First-principles data

monoclinic VSrLiO4 (P2_1) | DFT-HSE06 | calculated min. direct gap 5.22 eV
GdMoC2 (P63/mmc) | DFT-r2SCAN | mass density 8.70 g/cc | formation energy with respect to competing phases 93 meV/atom | energy of cohesion 6.45 eV atom⁻¹ | electronic DOS g(E_F) 0.31 per eV per atom
monoclinic ZnHgGeS4 (Pc) | DFT-HSE06 | heat of formation -0.50 eV atom⁻¹
cubic HfScBiBaO6 (F-43m) | DFT-r2SCAN | total magnetic moment per atom 0.00 μB per atom
BiBeCl5 (Pbcm) | r2SCAN+rVV10 | average volume per atom 27.3 Å^3/atom
AgTaO3 (R-3c) | DFT-r2SCAN | average volume per atom 12.1 Å^3/atom [expt.: AgTaO3 (R3c): volume = 12.10 Å³/atom (diffraction)]
tetragonal GaCuGeTe4 (I-4) | r2SCAN+rVV10 | compression modulus 40 GPa
rhombohedral SrFe2O7B2 (R-3) | r2SCAN+U | calculated min. direct gap 3.37 eV